compound  symmetry  case  lab value  theory  remark  result
CuAlSSe  R3m  -  -  PBEsol+D3(BJ)  without LO-TO splitting  highest zone-center phonon 540 cm⁻¹
rock-salt indium(III) antimonide  -  -  -  r2SCAN  -  density of states within about 0.2 eV of the Fermi level 0.609 states/eV per atom; mean Fermi velocity 9.870 10⁵ m/s
YLuAl2O6 (yttrium lutetium aluminum oxide)  P-3m1  ε_biax = +1.6% in the (0001) plane  -  PBE  -  strain normal to the (0001) plane -1.656 %
stannic oxide (SnO2)  P-3m1  -  SnO2 (P42/mnm): volume 11.92 Å³/atom (diffraction)  PBE+D3  -  volume 14.0 Å³ per atom
PdPtGeSi  Pmn2_1  -  -  PBE  -  volume 16.0 Å³ per atom
ScGe2SbTe5  P3m1  -  -  LDA  -  computed band gap 0.41 eV
Cd2HgTe3  I-4m2  -  -  PBEsol  -  density 6.512 g/cm³; mean distance to the nearest neighbour 2.813 Å; lattice constant a 4.604 Å; lattice constant c 19.45 Å; mean distance from the Hg site to its 4 nearest neighbours 2.820 Å
AlBP2  P-4m2  -  -  PBE  -  bulk modulus 110 GPa
RuPdNi2Ge4 (ruthenium palladium nickel germanide)  Pm  -  -  LDA  -  volume 13.9 Å³ per atom
In3GaNAs3  Pmm2  -  -  PBEsol  -  bulk modulus 71 GPa
LaYAl2O6 (lanthanum yttrium aluminum oxide)  R32  ε_biax = +0.75% in the (10-10) plane  -  r2SCAN  doubtful: the cells may differ in a second way, such as a distortion that only some of them made, so their differences needn't come from the stated change  energy relative to the unstrained cell 0.559 meV/atom; mean in-plane stress, positive in tension 2.882 GPa
ordered In1.5Al1.5N2As  P3m1  ε_biax = +0.75% in the (0001) plane  -  MACE-MPA-0 (machine-learned potential)  -  energy relative to the unstrained cell 0.973 meV/atom; mean in-plane stress, positive in tension 1.186 GPa
Fe2Rh2In2Pb3  Fmmm  -  -  PBE  -  volume 20.6 Å³ per atom
potassium hexachloroniobate(V) (KNbCl6)  F-43m  -  -  GW (G0W0@PBE)  -  computed smallest direct gap 4.178 eV
TaSi2C3  Imm2  -  -  rev-vdW-DF2  -  volume 11.6 Å³ per atom
ordered Sb2S1.5Se0.5Te  -  two-dimensional structure, +4% uniaxial strain along the shortest lattice vector, other dimensions fixed  -  PET-OMat-S (machine-learned potential)  without LO-TO splitting  highest zone-center phonon 236 cm⁻¹